MgCuAl2 (Cmcm), (001) surface, 7.0 Å film / DFT-PBEsol / WF: 3.98 eV
δ-AuSn (10-10), 11.3 Å film / PBE+D3(BJ) / WF: 4.26 eV
GdO (F-43m), (110) surface, 5.7 Å film / DFT (r2SCAN) (remark: not the ground state) / WF: 3.01 eV
WAl5 (10-10) (P6322), 8.4 Å film / DFT (r2SCAN) / WF: 4.23 eV
MoNi, thin (001)-oriented layer, about 11 Å thick ({001} on the underlying tetragonal axes), with Mn for the outermost Mo / DFT-PBE / WF: 3.90 eV
BaIn4 (100) (I4/mmm), 9.9 Å film / DFT-PBE / WF: 3.78 eV
Ag2Cd (Immm), (001) surface, 4.5 Å film / DFT-PBE / WF: 4.15 eV
FePd (iron palladium) (R-3m), (11-20)-oriented surface, 6.8 Å film / DFT-PBEsol / WF: 4.20 eV
Pb2SnSe3 (Immm), (100) surface, 6.4 Å film / DFT (r2SCAN) (remark: doubtful) / WF: 4.28 eV
Ti (titanium), thin (0001)-oriented layer, about 12 Å thick, with Nb for the outermost Ti / DFT-PBEsol / WF: 3.44 eV
PdNi (10-11) (R-3m), 7.0 Å film / DFT-PBE / WF: 4.93 eV
CoNiSi2 (110) (P4/mmm), 7.8 Å film / DFT-PBE / WF: 4.77 eV
NaYAgIn, thin (110)-oriented layer, about 8 Å thick, with Cd for the outermost In / DFT-PBE / WF: 3.19 eV
InBi (indium monobismuthide) (P4/nmm), (100)-oriented surface, 7.3 Å film / DFT-PBE / WF: 4.05 eV
K (elemental potassium), thin (0001)-oriented layer, about 8 Å thick, with Cs for the outermost K / PBE+SOC / WF: 2.07 eV
rock-salt indium mononitride (001), 9.3 Å film / DFT (LDA) (remark: doubtful) / WF: 4.57 eV
Zr2TaC2N (I4/mmm), (001) surface, 20.5 Å film / DFT (LDA) / WF: 2.93 eV
HfPtSi2 (100) (Pmn21), 6.2 Å film / DFT-PBE / WF: 4.37 eV
TiNbO4 (100) (I-4m2), 7.8 Å film / DFT-PBEsol / WF: 3.81 eV
Pd (palladium), thin (001)-oriented layer, about 10 Å thick / DFT-PBEsol / WF: 5.19 eV
NbReSi (P-62m), (10-10) surface, 5.9 Å film / DFT (r2SCAN) / WF: 4.49 eV
V2SeS (100) (Pmmn), 4.8 Å film / DFT-PBEsol / WF: 4.26 eV
Ta2Mo2AsP3 (010) (Cm), 5.0 Å film / r2SCAN+SOC / WF: 4.63 eV
ZrS (P63/mmc), (10-10) surface, 8.7 Å film / DFT-PBEsol / WF: 3.72 eV
α-elemental iron (111), 8.9 Å film / DFT-PBEsol / WF: 4.09 eV [experimental value: work function = 4.81 eV ((111) face)]
L10 FeNi (P4/mmm), (110) surface, 7.0 Å film / DFT-PBE / WF: 4.58 eV
TiMnGa2 (110) (Pmmm), 6.6 Å film / DFT-PBEsol / WF: 4.48 eV
AuCoAs2 (P-3m1), (11-20) surface, 5.8 Å film / DFT (r2SCAN) / WF: 5.04 eV
YGa2, thin (11-20)-oriented layer, about 8 Å thick, with Li for the outermost Ga / DFT-PBE / WF: 3.44 eV
ScCd3, thin (0001)-oriented layer, about 10 Å thick / DFT-PBEsol / WF: 4.01 eV
Cu (Fm-3m), (001) surface, 10.7 Å film / DFT-PBEsol / WF: 4.62 eV [experimental value: work function = 4.59 eV (fcc, single crystal, (001) face)]
IrPtSi2 (001) (P21/m), 18.1 Å film / DFT-PBEsol / WF: 4.78 eV